formula, space group, system, experimental value, functional, remark, result
C3H5N9, P-1, -, -, HSE06+BSE, -, binding energy of the lowest direct exciton 1.496 eV; energy of the lowest bright exciton 3.643 eV; refractive index at 589 nm with excitons 1.786
HfLa2SrO6, R-3, -, -, HSE12, -, calculated smallest direct gap 6.225 eV
zinc-blende MgSe, F-43m, +1.5% biaxial strain in the (001) plane, "unstrained MgSe (zinc blende, F-43m): band gap = 4.05 eV (300 K)", DSH, -, calculated band gap 4.4 eV
trippkeite (copper(II) metaarsenite), -, "(110) in-plane biaxial strain of +1.5%, no out-of-plane cell relaxation", "CuAs2O4 (P42/mbc): net moment = 0.15 μB/atom (at 1.85 K, by SQUID magnetometry, on randomly oriented crystals)", rev-vdW-DF2, -, net moment 0.1 μB/atom
AuMgBa, P-62m, +1.5% uniaxial deformation along [11-20], -, SevenNet-0 (machine-learned potential), -, volume 30 Å³/atom
PtZn2O4, Cmmm, -, -, HSE06 hybrid DFT, -, calculated smallest direct gap 2.909 eV
ZnPd2MgSr, I-4m2, -, -, HSE06 hybrid DFT, -, density of states within about 0.2 eV of the Fermi level 0.292 states/eV per atom
Sb2Se2Te, R3m, under +1.2% shear between [11-20] and [0001], -, HSE06+D3, -, mean distance to the nearest neighbour 2.886 Å; shortest distance from Sb to its first shell of neighbours 2.794 Å; longest distance from Sb to its first shell of neighbours 2.998 Å
ordered Hf2CoAs0.75P0.25, Cm, -, -, GGA-PBEsol, -, density of states within about 0.4 eV of the Fermi level 0.721 states/eV per atom
Bi2InS4, Pbam, -, -, HSE06 hybrid DFT, doubtful: it includes the strain energy of another functional's geometry, energy of formation -0.3 eV/atom
C18H22As2O4, P-1, -, -, B3PW91, -, calculated smallest direct gap 4.066 eV
MgPbS2, Pmmn, -, -, HSE06 hybrid DFT, -, energy of formation -0.9 eV/atom